* As1 Sb1 Se1 Te2 (P21/m, monoclinic): PET-OMAD-S+D3(BJ) (machine-learned potential) bulk modulus 52 GPa
* GeTe (Fm-3m), on the lattice of MnTe: PBEsol bulk modulus 105 GPa [experiment: unstrained GeTe (R3m): bulk modulus = 36.7 GPa (resonant ultrasound spectroscopy at room temperature)]
* Pb3NP (Pm-3m): MACE-MPA-0 (machine-learned potential) (remark: doubtful: the cell is unstable against strain in DFT) bulk modulus 47 GPa
* Al1 Ga2 O6 Sc1 (R-3, rhombohedral): MACE-MPA-0 (machine-learned potential) bulk modulus 162 GPa
* Ba1 Cl1 Sb1 Sr1 (P4/mmm, tetragonal), using the BaSrAsCl cell parameters: PET-OMat-S (machine-learned potential) bulk modulus 42 GPa
* HgZn5O6 (P3m1): SevenNet-0 (machine-learned potential) bulk modulus 121 GPa
* Mn1 Ni1 V2 (P4/mmm, tetragonal): SevenNet-l3i5 (machine-learned potential) bulk modulus 166 GPa
* full-Heusler ZrCo2Sn: PBEsol bulk modulus 173 GPa